Simulation summary

Sc5AlN6 (scandium aluminum nitride) (R32) by TPSS -> V/N 13.0 Å3/atom
Sc6FeSb2 (scandium iron antimonide) (P-62m), -3% biaxial strain in the (0001) plane by WC -> V/N 20.6 Å3/atom [experimental value: unstrained Sc6FeSb2 (P-62m): volume 21.81 Å³/atom (diffraction)]
InAlPSb (P3m1) by DFT (PBEsol) -> V/N 27.2 Å3/atom
Ho-Fe-Ag-In compound Ho2Fe7Ag4In12 (Cmmm) by DFT (PBE) -> V/N 20.7 Å3/atom
Ba2ZrTiO6 (barium zirconium titanium oxide) (Fm-3m) by PET-OMAD-S (machine-learned potential) -> V/N 13.5 Å3/atom
WMoO5 (tungsten molybdenum oxide) (Amm2), +1.2% biaxial strain in the (001) plane by DFT (LDA) -> V/N 13.0 Å3/atom
Re3MoO12 (rhenium molybdenum oxide) (P4/mmm) by DFT (PBEsol) -> V/N 13.4 Å3/atom
GeBi2In2S7 (P-3m1) by DFT (LDA) -> V/N 22.2 Å3/atom